Simulation summary

| compound | symmetry | case | theory | remark | result | expt. |
|---|---|---|---|---|---|---|
| rock-salt scandium monoantimonide | Fm-3m, cubic | - | PET-OMAD-S (machine-learned potential) | - | volume 24 Å³/atom | volume = 25.05 Å³/atom (diffraction) |
| hexagonal Ta2WCN2 | P-6m2, hexagonal | - | DFT (r2SCAN) | - | density of states within about 0.2 eV of the Fermi level 0.224 states/eV per atom; Drude plasma energy (mean over directions) 1.786 eV; Drude plasma energy (in the basal plane) 2.123 eV; Drude plasma energy (along c) 0.745 eV; resistivity times mean free path, ρλ (mean over directions) 35.52 10⁻¹⁶ Ω m²; resistivity times mean free path, ρλ (in the basal plane) 25.14 10⁻¹⁶ Ω m² | - |
| A-type yttrium sesquioxide | P-3m1, trigonal | - | PET-OMAD-S (machine-learned potential) | - | mean lattice thermal conductivity at 300 K 4.821 W/(m K); lattice thermal conductivity across the c axis at 300 K 5.052 W/(m K); lattice thermal conductivity along the c axis at 300 K 4.359 W/(m K); mean lattice thermal conductivity at 300 K with a single isotope of each element 4.823 W/(m K) | Y2O3 (Ia-3): thermal conductivity = 13.5 W/(m K) (approximate value), thermal conductivity = 13 W/(m K) (ceramic, 298 K, laser flash), thermal conductivity = 14 W/(m K) (293 K) |
| TaNi2Ga | Fm-3m | - | PET-OMAD-S (machine-learned potential) | - | bulk modulus 198 GPa | - |
| B2 caesium chloride | - | - | DFT-PBEsol | - | shear modulus (Hill average) 10.94 GPa; Young's modulus (Hill average) 27.45 GPa; elastic constant C11 37.66 GPa; elastic constant C12 9.16 GPa; elastic constant C44 9.16 GPa | shear modulus = 10.1 GPa, Young's modulus = 25 GPa, C11 = 36.4 GPa (single crystal, 293 K, ultrasonic), C12 = 9.2 GPa (cesium chloride), C44 = 8.04 GPa (CsCl type, single crystal, 298 K) |
| gallium(III) antimonide (GaSb) | - | - | PET-OMAD-S (machine-learned potential) | - | shear modulus (Hill average) 26.31 GPa; Young's modulus (Hill average) 66.75 GPa; elastic constant C11 71.02 GPa; elastic constant C12 36.56 GPa; elastic constant C44 34.95 GPa; Poisson's ratio (Hill average) 0.268 | shear modulus = 34.2 GPa (isotropic average of measured elastic constants), Young's modulus = 76 GPa (sphalerite), C11 = 88.49 GPa (zincblende, single crystal, 298 K), C12 = 40.33 GPa (298 K, ultrasonic wave velocities), C44 = 44.8 GPa (302 K, ultrasonic pulse-echo), Poisson's ratio = 0.31 (zincblende) |
| Cu3Au-type ZrIr3 | - | - | vdW-DF2 | - | bulk modulus 221 GPa | - |
| tetragonal IrCu | P4/mmm, tetragonal | - | WC | - | calculated band gap 0.0 eV | - |
| hcp Mg | P63/mmc | +1.5% biaxial strain in the (0001) plane | DFT-PBE | doubtful | energy relative to the unstrained cell 2.370 meV/atom | - |
| LuHgSn | F-43m | - | PET-OMAD-S (machine-learned potential) | - | lowest optical phonon at the zone centre (negative if imaginary) 107.0 cm⁻¹ | - |
| trigonal AlBP2 | P3m1, trigonal | under biaxial strain of +1% in the (11-20) plane, other dimensions fixed | DFT-PBEsol | doubtful: the gap is so narrow that the bands may be inverted | mean electron mass 0.28 m_e | - |
| half-Heusler ScPdSb | F-43m | at 6 GPa | optB88-vdW | - | volume 21 Å³/atom | - |